In2PSb (R3m)
functional: DFT (PBEsol)
remark: doubtful
mean density of states in a window of roughly ±0.2 eV centred on E_F: 0.046 states/eV per atom

GeO2 (C2), Ag substituting for Ge (site 2 of 3), 1 in 8
functional: DFT (PBE)
avg. dopant–NN distance (4 neighbors): 1.994 Å
relative change in mean atomic volume: -5.544 %

C2NbSi (R3m, rhombohedral)
functional: DFT (PBE)
mean density of states in a window of roughly ±0.4 eV centred on E_F: 0.407 states/eV per atom

PbSSeSn (P3m1, trigonal)
functional: PET-OMat-S (machine-learned potential)
mean atomic volume: 28.9 A^3/atom

La2BiO2 (lanthanum bismuth oxide) (I4/mmm, tetragonal), Nd_La center, site fraction 1/10
functional: DFT (PBEsol)
remark: doubtful: the run may have ended in a false, metastable or unconverged electronic or spin state
mean density of states in a window of roughly ±0.4 eV centred on E_F: 0.536 states/eV per atom
DOS spin polarization near E_F: 68.15 %

GeSb2Se2Te2 (R3m)
functional: SCAN
remark: doubtful: it includes the strain energy of another functional's geometry
ΔH_f: -0.12 eV/atom

TaW2Mo2C5 (tantalum tungsten molybdenum carbide) (P3m1, trigonal)
functional: PET-OMAD-S (machine-learned potential)
bulk elastic modulus: 329 GPa

Ga2Al2C3 (R-3m), (11-20) surface, 5.0 Å film
functional: PBE+D3(BJ)
VBM depth below vacuum: 4.72 eV

ScAlN2 (C2/m)
functional: HSE03
calculated smallest direct gap: 2.643 eV

AlB2-type TiB2 (P6/mmm), W substituting for Ti, 1 in 8
functional: r2SCAN meta-GGA
substitution energy: 2.40 eV

As2SSe2, P substituting for S (1-fold site) in a sheet, 16.7% P
functional: DFT (PBEsol)
calculated widest DOS gap near the Fermi level E_F: 0.754 eV
calculated highest occupied to lowest unoccupied eigenvalue gap: 0.000 eV

wurtzite GaP (P63mc, hexagonal)
functional: revPBE
mean atomic volume: 21.7 A^3/atom
observed: GaP (F-43m): volume 20.24 Å³/atom (diffraction)

ZnO (zinc oxide) (F-43m, cubic), (110)-oriented surface, t_film = 11.3 Å
functional: DFT-LDA
E_vac − E_CBM: 5.23 eV
observed: ZnO (P63mc): electron affinity 4.17 eV (conduction band minimum relative to vacuum)

TiCo2Al (P4/mmm), (110) surface, 4.2 Å film
functional: DFT (PBE)
total magnetic moment per atom: 0.00 μB/atom

SnBiSbTe4 (R3m)
functional: DFT-LDA
remark: without LO-TO splitting
ω_max(Γ): 160 cm⁻¹

tetragonal C2Sr, (110)-oriented surface, t_film = 14.6 Å
functional: r2SCAN meta-GGA
calculated smallest direct gap: 2.289 eV